* Al<sub>4</sub>AgNi<sub>2</sub>Co (P4/mmm, tetragonal): PET-OMat-S (machine-learned potential) shear modulus (VRH average) 51.91 GPa, aggregate Young's modulus Y (VRH) 138.8 GPa, elastic stiffness c11 245.3 GPa, elastic stiffness c12 56.29 GPa, elastic stiffness c13 130.5 GPa, elastic stiffness c33 152.9 GPa
* VTlSrO<sub>4</sub> (P2<sub>1</sub>2<sub>1</sub>2<sub>1</sub>, orthorhombic): PBE+U formation energy per atom -2.5 eV/atom
* Ti4C3N (Pm-3m): r²SCAN (remark: doubtful: it includes the strain energy of another functional's geometry) formation energy per atom -1.3 eV/atom
* SnPd<sub>2</sub>Li (Fm-3m, cubic): RPBE volume per atom 16 Å³/atom; vs observed: volume = 15.36 Å³/atom (diffraction)